Calculated properties

formula; space group; system; functional; remark; result; lab value
Hf₂Au₃Zn; P4mm; -; DFT (r2SCAN); -; volume 18.1 Å^3/atom; -
ZnAl2SnN4; I-42m; -; PET-MAD-S 1.6 (machine-learned potential); -; volume 11.8 Å^3/atom; -
CdZn₄Se₄Te; R3m; pressure: 0.5 GPa; hybrid DFT (HSE06); -; calculated smallest valence-to-conduction band gap at the same k-point 0.681 eV; -
Sc₂GaN₃; P3̄m1; -; PBEsol on HSE06 bands + spin-orbit coupling; -; "mobility of holes parallel to the basal plane at T = 300 K 85.58 cm²/(V s); hole mobility μh along [001] at 300 K 442.8 cm²/(V s); average μh in the strain plane at 300 K 85.58 cm²/(V s); component of the hole mobility tensor normal to the strained plane at 300 K 442.8 cm²/(V s)"; -
Ba₄MgAl; P4/mmm; -; hybrid DFT (HSE06); -; formation enthalpy -0.07 eV/atom; -
NiCu₂Sn₂; P6̄m2; -; hybrid DFT (HSE06); -; volume 16.4 Å^3/atom; -
Ti₃Zn₂In; Cmmm; -; r2SCAN+D3(BJ); -; net magnetization 0.49 μ_B/atom; -
CrAlH₆; R3̄; -; HSE12s; -; "stiffness matrix element C33 101.0 GPa; stiffness matrix element C44 51.23 GPa; maximum local spin moment 2.460 μB; Poisson's ratio (Voigt–Reuss–Hill average) 0.025; longitudinal wave velocity of the polycrystalline aggregate 6.110 km/s; transverse sound velocity vt of the polycrystalline aggregate 4.265 km/s"; -
Mg3Hf5ZrN3; Cm; -; hybrid DFT (HSE06); doubtful; energy of mixing ΔE_mix (reference states: MgZr₂N and MgHf₂N, both in space group C2/m) -1.459 meV/atom; -
chalcopyrite copper aluminum selenide; -; +0.75% uniaxial deformation along [110]; DFT (r2SCAN); -; softest optical mode frequency at q = 0 (negative if unstable) 64.20 1/cm; -
V4C; I41/amd; -; DFT (r2SCAN); -; formation enthalpy -0.27 eV/atom; -
HgCdC4N4S4; I-4; -; DFT (r2SCAN); without LO-TO splitting; highest-frequency Γ mode without LO–TO splitting 2202 1/cm; highest zone-centre phonon = 2120 cm⁻¹ (FTIR absorption)
Ta₂NiIrPt₂Zn₂; C222; -; hybrid DFT (HSE06); -; softest optical mode frequency at q = 0 (negative if unstable) 70.35 1/cm; -
YScAl₂Ge₂; Pm; -; N12; -; "near-Fermi-level density of states (DOS, window half-width ≈ 0.4 eV) 0.323 states/eV per atom; energy of mixing ΔE_mix (reference states: ScAlGe and YAlGe, both in space group Cmcm) 17.05 meV/atom"; -
Na2CuPS4; I-42m; -; DFT (r2SCAN); -; calculated smallest valence-to-conduction band gap at the same k-point 1.700 eV; -
CrC2; P6/mmm; -; OFR2; not the ground state; formation enthalpy 0.89 eV/atom; -